First-principles data

| formula | symmetry | experiment | theory | V/N [A^3/atom] |
|---|---|---|---|---|
| PoSe3 | Im-3m | - | PBEsol | 25.1 |
| As3SeS2Cl3 | R3 | - | rVV10 | 23.6 |
| SnSiO3 | P2/c | - | SCAN+rVV10 | 14.4 |
| zinc germanium phosphide | Pmn21 | ZnGeP2 (I-42d): volume 20.05 Å³/atom (diffraction) | PBEsol | 19.9 |